Simulation summary

As measured, C4H10Br2CuN10 (P-1) at ambient pressure has a volume of 11.06 Å³/atom (295 K, diffraction). triclinic C$_4$H$_{10}$Br$_2$CuN$_{10}$ (space group P$\bar{1}$) (at p = 2 GPa) was studied in r2SCAN+D3(BJ), where its average volume per atom equals 9.8 Å^3/atom.
orthorhombic Au$_5$Co (space group Cmmm) (spin polarization neglected) was studied in GGA-PBEsol, where its average volume per atom equals 15.9 Å^3/atom.
Within r2SCAN+rVV10, orthorhombic O$_9$Pb$_3$RuTiZr (space group Amm2) (ε$_{biax}$ = -1.2% in the (100) plane) is found to have an average volume per atom of 12.8 Å^3/atom.
Within HISS, orthorhombic Nb$_3$Ni$_4$Ru$_5$ (space group Pmmm) (ε$_{biax}$ = -3% in the (100) plane) is found to have an average volume per atom of 12.7 Å^3/atom.
orthorhombic MgNOY (space group Pca2$_1$) was studied in r²SCAN, where its average volume per atom equals 12.9 Å^3/atom.
Within r²SCAN, cubic AsCoCu (space group F$\bar{4}$3m) is found to have an average volume per atom of 13.8 Å^3/atom.
trigonal Al$_2$As$_3$In$_4$N$_3$ (space group P3m1) (at p = 1.5 GPa) was studied in r²SCAN, where its average volume per atom equals 19.3 Å^3/atom.
As measured, unstrained Br6Cs2NaY (Fm-3m) has a volume of 36.12 Å³/atom (diffraction). elpasolite Br$_6$Cs$_2$NaY (space group Fm$\bar{3}$m) (ε$_{biax}$ = +1.6% in the (001) plane) was studied in GGA-PBEsol, where its average volume per atom equals 36.2 Å^3/atom.
monoclinic ordered HfMo$_{0.5}$W$_{0.5}$O$_5$ (space group Pm) was studied in r²SCAN, where its average volume per atom equals 12.8 Å^3/atom.
rhombohedral Hf$_2$OsV$_3$ (space group R$\bar{3}$m) was studied in GGA-PBEsol, where its average volume per atom equals 15.9 Å^3/atom.
Within r²SCAN, monoclinic AgCuGa$_2$W$_4$ (space group Pm) is found to have an average volume per atom of 15.5 Å^3/atom.
Si5Ge4Sn (space group Imm2) (at 2 GPa) was studied in r²SCAN, where its average volume per atom equals 21.9 Å^3/atom.
tetragonal AlGeO$_6$Ta (space group P4$_2$nm) ([001] axis strained uniaxially by +2%) was studied in r²SCAN, where its average volume per atom equals 10.1 Å^3/atom.
monoclinic CNTi$_2$ (space group C2/m) ([100] axis strained uniaxially by +1.5%) was studied in r²SCAN, where its average volume per atom equals 9.9 Å^3/atom.
Within rev-vdW-DF2, trigonal Mo$_2$S$_2$Te$_4$W (space group P3m1) is found to have an average volume per atom of 23.3 Å^3/atom.
Nb7Pt (space group R-3m) was studied in GGA-PBEsol, where its average volume per atom equals 17.1 Å^3/atom.
In experiments on unstrained LiO (P63/mmc), the volume is 8.37 Å³/atom (diffraction). Within r²SCAN, hexagonal lithium peroxide ([1$\bar{1}$00] axis strained uniaxially by +0.75%) is found to have an average volume per atom of 7.9 Å^3/atom.
Within PET-OMat-S (machine-learned potential), orthorhombic Cr$_3$Fe (space group Cmcm) (ε$_{biax}$ = -0.8% in the (001) plane) is found to have an average volume per atom of 11.3 Å^3/atom.
trigonal ordered Mg$_{0.5}$Zn$_{0.5}$S (space group P3m1) was studied in MACE-MPA-0+D3(BJ) (machine-learned potential), where its average volume per atom equals 20.9 Å^3/atom.
Within OFR2, tetragonal AlMg$_6$Sn (space group P4/mmm) is found to have an average volume per atom of 20.9 Å^3/atom.
When TiAl2 (Cmmm) is measured, the volume is 16.09 Å³/atom (diffraction). Within r²SCAN, TiAl2 (space group Cmcm) is found to have an average volume per atom of 16.0 Å^3/atom.
rhombohedral Al$_6$As$_3$GaN$_4$ (space group R3m) was studied in r²SCAN, where its average volume per atom equals 15.2 Å^3/atom.
Within OFR2, tetragonal AsNpTe (space group P4/nmm) is found to have an average volume per atom of 24.5 Å^3/atom.
Within GGA-PBEsol, Zr2Nb2Ge3 (space group C2/m) (+0.75% biaxial strain in the (001) plane) is found to have an average volume per atom of 18.2 Å^3/atom.